r2SCAN gives the (100) surface of Mn2Co3Si [Cmmm] a work function of 4.5 eV.

TASK gives BaGa2Te2Se2 [Cccm] a theoretical excess of the least direct gap over the band gap in TASK of 0.08 eV.

HSE06 gives Bi2O2(SO4) [C2/c] a theoretical least direct gap of 4.35 eV.

Experimentally, SrTe (Fm-3m) has a density of 4.83 g/cm³ (rock-salt) and a cohesive energy of 660 kJ/mol (heats of formation). r2SCAN+rVV10 gives rock-salt SrTe a density of 4.83 g/cm³, an energy above competing phases of -338 meV/atom and a cohesive energy of 4.26 eV/atom.

Experiment gives SrAlSiN3 (orthorhombic, Cmc21) a density of 4.145 g/cm³ (calculated from X-ray cell). r2SCAN+rVV10 predicts that SrAlSiN3 [P2_1] has a density of 4.21 g/cm³, an energy above competing phases of 1 meV/atom and a cohesive energy of 5.68 eV/atom.

r2SCAN gives Y2NiGe [P2_1/m] a shear modulus of 44 GPa and a Young's modulus of 113 GPa.

r2SCAN predicts that Tb5GeSi2 [Cmcm] has a shear modulus of 52.8 GPa and a Young's modulus of 128 GPa.

r2SCAN predicts that TaCuGa2 [P4/mmm] has a formation energy of -0.2 eV/atom.

r2SCAN predicts that the (0001) facet of C14 Laves phase ScTc2 has a work function of 3.0 eV.

r2SCAN+DMFT at 600 K with a fixed double counting gives FeIr3 [Pm-3m] (double counting: fixed, kelvin: 600) a magnetic ions' share of the states at the poorer edge of the gap by DMFT, taken as 0 if there is no gap or a wide band sets it of 0.00 %.

r2SCAN+U predicts that RaCoF6 [R-3m] has a volume of 14 Å³/atom.

a Pourbaix diagram (r2SCAN, with tabulated energies of ions and oxides) predicts that HfTiRu2 [P4/mmm] (pH: 1) has a driving force to decompose in water at pH 1 and 0.8 V of 3.92 eV per atom, a share of its atoms other than O and H that dissolve or leave as gas at pH 1 and 0.8 V of 25 % and a volume of the solids with oxygen that it turns into at pH 1 and 0.8 V, over its own of 1.6.

r2SCAN predicts that the (103) facet of TaVMo [Imma] has a work function of 4.1 eV.

r2SCAN+rVV10 predicts that β-CsBiS2 [P21/c] has a net magnetic moment of 0.0 μB/atom.

HSE06 predicts that MgAlCrS4 [Imma] has a theoretical band gap of 2.8 eV.

r2SCAN predicts that the (11-1) facet of Cu2B2Te3S [C2] has a surface energy of 0.3 J/m2.

r2SCAN gives the (10-1) facet of SrCaYRuO6 [Pc] a surface energy of 1.3 J/m2.

r2SCAN+U+rVV10 predicts that K6Li2MnMo6O24·12H2O [R-3m] has a volume of 11 Å³/atom.

HSE06 gives MgBeSi2As4 [I-4] a theoretical least direct gap of 1.79 eV.

DFT (HSE06) gives Li3CrO4 [Pmn2_1] a band gap of the HSE06 run from which G0W0 starts of 2.39 eV.

the RPA on the bulk modulus (on r2SCAN's orbitals) predicts that Ti4AlC3 [P63/mmc] has a bulk modulus by the RPA of 176 GPa.

PBEsol+DMFT at 600 K with U = 6.3 eV, no U on the anions and a fixed double counting, paramagnetic predicts that Mn2ZnN [Cmcm] (u: 6.3, double counting: fixed, bands: pbesol, kelvin: 600) has a paramagnet's gap by DMFT of 0.0 eV, a paramagnet's largest lasting local moment along one axis by DMFT of 2.60 μB and a largest instantaneous local moment along one axis by DMFT of 3.06 μB.

r2SCAN predicts that Ca3Mg2Fe(CO3)6 [P-1] has a largest atomic moment of 3.43 μB, a magnetisation of 0.00 T and a lead of parallel spins over the best other order of -3 meV per magnetic atom.

HSE06 predicts that NiVO4 [Cmcm] has a formation energy of -1.8 eV/atom.

In experiments on U2N3 (P-3m1), the density is 12.24 g/cm³ (β, hexagonal, theoretical (full) density). r2SCAN predicts that hexagonal U2N3 has a density of 12.54 g/cm³, a cohesive energy of 6.70 eV/atom and a states at Fermi level of 0.35 per eV per atom.

r2SCAN gives KLiZnS2 [I-4m2] a density of 2.84 g/cm³, an energy above competing phases of -30 meV/atom and a cohesive energy of 3.28 eV/atom.

r2SCAN predicts that Eu2AgGa7 [P-4m2] has a density of 7.41 g/cm³, an energy above competing phases of -2 meV/atom, a cohesive energy of 3.20 eV/atom and a states at Fermi level of 0.33 per eV per atom.

r2SCAN gives the (1-22) facet of SrBi6V4O20 [P-1] a surface energy of 0.6 J/m2.

r2SCAN gives NiOsO4 [Cmmm] a density of 8.51 g/cm³, an energy above competing phases of -36 meV/atom, a cohesive energy of 5.19 eV/atom and a states at Fermi level of 0.29 per eV per atom.

r2SCAN predicts that SrMnO3 [Pm-3m] has a formation energy of -2.6 eV/atom.

r2SCAN, Reuss's bound at 300 K gives sibirskite (CaBO2(OH)) a Reuss bulk modulus at 300 K by r2SCAN of 70.1 GPa.

OFR2 predicts that FePd5 [Cmmm] has a volume of 14 Å³/atom.